## Ti2Ge3C5 (P3m1)
r2SCAN-L results
hole eff. mass (directional harmonic avg.): 0.488 m0

## tetragonal Rb2Na2SeTe (P4mm, tetragonal)
r²SCAN results
enthalpy of formation: -1.25 eV per atom

## monoclinic Pt4Pd4MgCd (C2/m, monoclinic)
LDA results
calculated E_gap: 0.00 eV

## tetragonal Sr2Ca2SbBiO (I4mm, tetragonal), uniaxial [001] strain of -2%
PBEsol results
remark: without LO-TO splitting
maximum zone-center phonon frequency (no LO-TO splitting): 293 cm⁻¹

## orthorhombic Cd3STe2 (Imm2, orthorhombic)
HSE06 results
calculated minimum direct energy gap: 1.365 eV

## tetragonal BaEu4Mg (P4/mmm, tetragonal)
PBEsol results
mass density: 5.553 g/cm3
average nearest-neighbour interatomic distance: 3.597 Å
a: 3.948 Å
c-axis lattice parameter: 14.77 Å
average Mg-site bond length (12 nearest neighbors): 3.581 Å

## cubic Sr2AuAs (Fm-3m, cubic)
M06 results
calculated minimum direct energy gap: 1.553 eV

## monoclinic ScAs3Se4Te2 (Cm, monoclinic)
LDA results
remark: doubtful: it includes the strain energy of another functional's geometry
enthalpy of formation: -0.40 eV per atom

## Be4CdTe5 (I-4m2), -0.8% uniaxial strain along [001]
r²SCAN results
E_strain: 0.332 meV per atom
σ (uniaxial, tension positive): -0.533 GPa

## cubic Li2S
MACE-MPA-0 (machine-learned potential) results
mean atomic volume: 15.7 Å3/atom
expt.: volume 15.62 Å³/atom (diffraction)

## trigonal CsHgBiF6 (P312, trigonal)
HSE06 results
remark: doubtful
hole eff. mass (directional harmonic avg.): 4.878 m0

## trigonal MgCd7SSe7 (P3m1, trigonal)
PBEsol+U results
me*: 0.07 m0

## tetragonal MgHgSi2As4 (I-4, tetragonal)
r2SCAN+D3(BJ) results
me*: 0.11 m0

## tetragonal Ti3NbMoAl (I4/mmm, tetragonal)
HISS results
DOS within ~0.4 eV of EF: 0.928 states/eV per atom

## rhombohedral AlCoF6 (R-3, rhombohedral)
PBEsol+DMFT results
max. long-lived d moment (PM state): 3.821 Bohr magnetons
largest instantaneous d-shell moment m_inst: 3.842 Bohr magnetons

## ZrTiAu (I4mm)
EAM (force field) results
remark: doubtful: it relaxed to a cell whose proportions differ from the given one's by over 8%; without LO-TO splitting
maximum zone-center phonon frequency (no LO-TO splitting): 208 cm⁻¹

## trigonal HfPbS3Te (P3m1, trigonal)
rVV10 results
DOS within ~0.2 eV of EF: 0.422 states/eV per atom
arithmetic mean of the Voigt and Reuss shear moduli: 10.01 GPa
Hill-averaged Young's modulus: 27.21 GPa
elastic constant C11: 77.69 GPa
elastic constant C12: 36.56 GPa
elastic constant C13: 13.50 GPa

## tetragonal Nb2MoAu2 (I4/mmm, tetragonal)
r²SCAN results
mass density: 13.09 g/cm3
average nearest-neighbour interatomic distance: 2.809 Å
a: 3.345 Å
c-axis lattice parameter: 15.32 Å
average Mo-site bond length (14 nearest neighbors): 2.990 Å

## Sc2O2S (P-3m1)
LAK results
mean atomic volume: 13.9 Å3/atom
expt.: Sc2O2S (P63/mmc): volume 13.43 Å³/atom (diffraction)

## orthorhombic GaInNAs (Pmn21, orthorhombic)
HSE06 results
mean atomic volume: 18.7 Å3/atom

## AuBiOSe (Cmme)
PBEsol results
lowest zone-centre optic mode frequency (negative when imaginary): 19.02 cm⁻¹

## FePdPt2 (P4/mmm), +1.5% uniaxial strain along [110]
r²SCAN results
a: 3.914 Å
c-axis lattice parameter: 3.830 Å
mass density: 15.64 g/cm3
average nearest-neighbour interatomic distance: 2.738 Å
shortest Fe nearest-neighbour distance: 2.738 Å
maximum distance from Fe to its first-shell neighbors: 2.789 Å

## HfZr2Cu (P4/mmm), +0.8% biaxial strain in the (001) plane
r²SCAN results
lowest zone-centre optic mode frequency (negative when imaginary): 96.55 cm⁻¹

## Sr4Ti3O10 (I4/mmm), -0.5% biaxial strain in the (001) plane
PBEsol results
mean atomic volume: 12.4 Å3/atom